r²SCAN gives IrPd2NiGe2 (P-4m2) a volume per atom of 14.5 Å³ per atom.

LDA predicts that TiCu2Al (No. 225) (-1.5% uniaxial strain parallel to [110]) has a volume per atom of 12.8 Å³ per atom. As measured, unstrained TiCu2Al (Fm-3m) has a volume of 13.66 Å³/atom (diffraction).

PET-OMat-S+D3(BJ) (machine-learned potential) predicts that Sr2CdCl6 (No. 162) (P = 1.5 GPa) has a volume per atom of 27.4 Å³ per atom.

LAK predicts that BaSr2SnC (No. 123) has a volume per atom of 32.8 Å³ per atom.

r²SCAN predicts that Rh3Ni2 (No. 12) has a volume per atom of 12.5 Å³ per atom.

LDA gives NbRhSb (No. 216) a volume per atom of 19.0 Å³ per atom.

GGA-PBEsol gives Ba2SrAg (No. 99) a volume per atom of 42.6 Å³ per atom.

HISS gives ZrSc3Ag4Ga4 (No. 12) a volume per atom of 18.6 Å³ per atom.

MACE-MPA-0 (machine-learned potential) predicts that Hg2GeSiSb4 (No. 82) has a volume per atom of 32.3 Å³ per atom.

revTPSS predicts that YAlF6 (Fm-3m) has a volume per atom of 15.9 Å³ per atom.

r2SCAN+D3(BJ)-ATM gives LiYS2 (I41/amd) a volume per atom of 20.3 Å³ per atom.

HISS gives Cd2SnPbAs4 (No. 121) a volume per atom of 28.5 Å³ per atom.

SevenNet-l3i5 (machine-learned potential) gives Mo2Al (P-3m1) a volume per atom of 15.3 Å³ per atom.

HSE06+D3(BJ) gives ZrTaSeTe3 (No. 156) a volume per atom of 24.8 Å³ per atom.

GGA-PBEsol predicts that InGaAl2N4 (C2/m) (at 2.5 GPa) has a volume per atom of 9.6 Å³ per atom.

r²SCAN predicts that FeAl2Si (No. 194) has a volume per atom of 13.1 Å³ per atom.